First-principles data

Compound, Space group, experiment, Theory, Remark, Result
Bi7Si, Pm-3m, -, PET-OMat-S (machine-learned potential), -, Poisson's ratio (Hill average) 0.353
Ta, Im-3m, "Poisson's ratio 0.342 (bcc), longitudinal speed of sound 4100 m/s (bcc), transverse speed of sound 2.03 km/s, Debye temperature 240 K (calorimetric, limit at 0 K)", r2SCAN, -, Poisson's ratio (Hill average) 0.351; longitudinal speed of sound in a polycrystal 4.200 km/s; transverse speed of sound in a polycrystal 2.015 km/s; elastic Debye temperature 256.8 K
B2 YCu, -, "Poisson's ratio 0.3 (from measured elastic constants); YCu (Pnma): Debye temperature 260 K (calorimetric, calorimetry 2-80 K)", r2SCAN, -, Poisson's ratio (Hill average) 0.294; longitudinal speed of sound in a polycrystal 4.491 km/s; transverse speed of sound in a polycrystal 2.426 km/s; elastic Debye temperature 293.4 K
MnCoAlSi, F-43m, -, PBE, -, Poisson's ratio (Hill average) 0.265; longitudinal speed of sound in a polycrystal 7.641 km/s; transverse speed of sound in a polycrystal 4.321 km/s; elastic Debye temperature 641.4 K
Ag, -, "Poisson's ratio 0.36 (polycrystal, 298 K), longitudinal speed of sound 3704 m/s (isotropic, derived from tabulated elastic moduli), transverse speed of sound 1610 m/s (298 K), Debye temperature 215 K (fcc, 298 K)", PBE, -, Poisson's ratio (Hill average) 0.361; longitudinal speed of sound in a polycrystal 3.576 km/s; transverse speed of sound in a polycrystal 1.668 km/s; elastic Debye temperature 214.1 K
rock-salt HfN, Fm-3m, "Poisson's ratio 0.28 (sound velocity), Debye temperature 421 K (calorimetric)", LDA, -, Poisson's ratio (Hill average) 0.255; longitudinal speed of sound in a polycrystal 6.202 km/s; transverse speed of sound in a polycrystal 3.557 km/s; elastic Debye temperature 527.1 K
Fe, Fm-3m, "Fe (Im-3m): longitudinal speed of sound 5.952 km/s, transverse speed of sound 3.2 km/s (isotropic average); Fe (phase not stated): Debye temperature 470 K (mostly from low-temperature calorimetry); Fe (α, Im-3m): Poisson's ratio 0.29 (298 K)", LDA, doubtful, Poisson's ratio (Hill average) 0.257; longitudinal speed of sound in a polycrystal 7.957 km/s; transverse speed of sound in a polycrystal 4.552 km/s; elastic Debye temperature 708.0 K
zinc-blende GeC, F-43m, -, PBE, doubtful, Poisson's ratio (Hill average) 0.176
Sr3AsBr3, Pm-3m, -, PET-OMat-S (machine-learned potential), -, Poisson's ratio (Hill average) 0.221; longitudinal speed of sound in a polycrystal 3.748 km/s; transverse speed of sound in a polycrystal 2.244 km/s; elastic Debye temperature 224.7 K
VMnB2, Amm2, -, PBEsol, -, Poisson's ratio (Hill average) 0.210; longitudinal speed of sound in a polycrystal 9.310 km/s; transverse speed of sound in a polycrystal 5.642 km/s; elastic Debye temperature 912.2 K
Zn4TeSe3, P-43m, -, PBE, -, Poisson's ratio (Hill average) 0.290; longitudinal speed of sound in a polycrystal 4.073 km/s; transverse speed of sound in a polycrystal 2.214 km/s; elastic Debye temperature 251.2 K
Li3TlSe3, Pm-3m, -, PET-MAD-S 1.6 (machine-learned potential), -, Poisson's ratio (Hill average) 0.266; longitudinal speed of sound in a polycrystal 3.825 km/s; transverse speed of sound in a polycrystal 2.160 km/s; elastic Debye temperature 246.3 K
CsCl-type FeTi, -, "Debye temperature 529 K (CsCl type, Mossbauer lattice temperature from 78-295 K slope, bare Fe atom mass assumed, 57Fe Mossbauer recoil-free fraction)", PBEsol, -, Poisson's ratio (Hill average) 0.291; longitudinal speed of sound in a polycrystal 7.058 km/s; transverse speed of sound in a polycrystal 3.833 km/s; elastic Debye temperature 550.7 K
Na6MnCl8, Fm-3m, -, PBEsol, -, Poisson's ratio (Hill average) 0.255; longitudinal speed of sound in a polycrystal 4.175 km/s; transverse speed of sound in a polycrystal 2.394 km/s; elastic Debye temperature 278.1 K
WSBr, F-43m, -, PBE, -, Poisson's ratio (Hill average) 0.246; longitudinal speed of sound in a polycrystal 3.689 km/s; transverse speed of sound in a polycrystal 2.142 km/s; elastic Debye temperature 255.8 K